| Compound | Space group | System | Theory | Remark | Result | experiment |
|---|---|---|---|---|---|---|
| aluminum niobate | #65 | - | SevenNet-l3i5 (machine-learned potential) | - | bulk modulus 203 GPa | - |
| W-Mo compound W4Mo3 | #12 | - | PBE | doubtful: it includes the strain energy of another functional's geometry | formation energy 0.0 eV per atom | - |
| β-magnesium silicide | - | - | MACE-MPA-0 (machine-learned potential) | - | formation energy -0.1 eV per atom | formation enthalpy -67 kJ/mol |
| CuCNO | #160 | - | PBEsol | without LO-TO splitting | highest zone-center phonon frequency 2363 cm⁻¹ | - |
| Ti4Pt3RuSi8 (titanium platinum ruthenium silicide) | #6 | - | PET-OMat-S (machine-learned potential) | - | bulk modulus 134 GPa | - |
| ordered HgSe0.4Te0.6 | #8 | - | r2SCAN | - | formation energy -0.2 eV per atom | - |
| magnesium antimonide | #164 | - | BLYP+D3(BJ) | - | shear modulus (Hill average) 23.54 GPa; Young's modulus (Hill average) 60.88 GPa; elastic constant C11 85.42 GPa; elastic constant C12 43.53 GPa; elastic constant C13 23.18 GPa | shear modulus 15.7 GPa (resonant ultrasound spectroscopy), Young's modulus 41 GPa (approximate value) |
| ordered ZnTe0.75S0.25 | #215 | -1.6% (001) biaxial strain | PBEsol | - | density 5.567 g/cm³; mean distance to the nearest neighbour 2.459 Å; shortest distance from Te to its first shell of neighbours 2.598 Å; longest distance from Te to its first shell of neighbours 2.602 Å; strain normal to the (001) plane 1.780 % | - |
| ordered WZrSe3.5Te0.5 | #156 | - | GFN1-xTB (tight binding) | doubtful: it relaxed to a cell whose proportions differ from the given one's by over 8% | volume 21 Å³ per atom | - |
| NH4CdCl3-type rubidium lead iodide | - | - | PBEsol | - | volume 42 Å³ per atom | - |
| ordered PbZr0.5Ti0.5O3 | #107 | -0.8% (001) biaxial strain | PBE | - | energy relative to the unstrained cell 0.958 meV/atom; mean in-plane stress, positive in tension -1.439 GPa | - |
| ordered ZnS0.5Se0.5 | #115 | +3% (100) biaxial strain | mBJ | - | calculated smallest direct gap 2.802 eV | - |
| MoReS4 | - | sheet, +3% biaxial strain in its plane | PBE | - | work function 4.4 eV | - |
| Al2NP | R3m | -1.5% uniaxial strain along [0001] | PBE | - | calculated band gap 0.0 eV | - |
| antimony trisulfide | #12 | - | SCAN | - | calculated band gap 1.0 eV | Sb2S3 (orthorhombic): band gap 1.7 eV (0 K, approximate) |
| Lu2NiB2 (lutetium nickel boride) | #127 | - | PBE | - | lattice constant a 6.220 Å; lattice constant c 3.655 Å | - |